Compound  Space group  Case  Method  Remark  net magnetic moment μ [μ_B/atom]  measured
tetragonal Ir₂CoAl₃  No. 123  -  HSE06  -  0.14  -
TaVTi4Ga2  I4/mmm  -1% biaxial strain in the (001) plane  v2-sregTM  -  0.23  -
NiV  Pm-3m  -  r2SCAN  -  1.21  -
tetragonal IrAsO₄  No. 109  -  MS-B86bl  -  0.04  -
NiCu3  Pm-3m  on the lattice of NiPt3  HSE12s  -  0.36  -
tetragonal MnNi₂Ga  No. 123  -  BLYP  -  1.10  MnNi2Ga (phase not stated): saturation moment per atom = 1.04 μB (ground-state moment)
tetragonal Fr₂MoOBr₅  No. 107  -  HISS  -  0.11  -
monoclinic BaCoSO  No. 11  -  PBEsol  -  0.00  -
rhombohedral Mn₃MoS₈  No. 166  -  TM  -  0.83  -
L21 CeAu₂In  -  -  TASK  -  0.22  -
full-Heusler MnPd₂Sn  -  -  r2SCAN+rVV10  -  1.09  saturation moment per atom = 1.058 μB (saturation magnetisation)
cubic TaCo  No. 221  with the lattice vectors of VCo  TPSS  -  0.84  -
CaEu2Zn2Ga  I4mm  -  PBEsol+U  -  2.40  -
tetragonal V₅Cr  No. 123  with the lattice vectors of Ta₅Cr  r2SCAN  doubtful  0.31  -
rhombohedral FeAuF₆  No. 148  with the lattice vectors of RuAuF₆  r2SCAN+rVV10  -  0.38  -
cubic Mn₃Si (trimanganese silicide)  No. 225  -  HSE06  -  0.75  -
AlB2-type chromium diboride  -  under biaxial strain of +1.5% in the (112̄0) plane  vdW-DF2  -  0.57  -
tetragonal EuSc₂O₄I  No. 123  -  r2SCAN  -  0.75  -
monoclinic ZrMoSe₄  No. 12  -  HISS  -  0.33  -
monoclinic MgMn₂O₃  No. 12  -  optPBE-vdW  -  0.00  -
CoCu2  P-3m1  -  HISS  -  0.64  -
tetragonal Rh₂Cu₃  No. 139  at 8 GPa  HISS  doubtful: it relaxed to a cell whose proportions differ from the given one's by over 8%  0.49  -
trigonal Fe₂Si (diiron silicide)  No. 164  -  PBEsol+SOC  -  0.67  -
hexagonal NbNi₂  No. 191  with the lattice vectors of MoNi₂  HSE06  -  0.01  -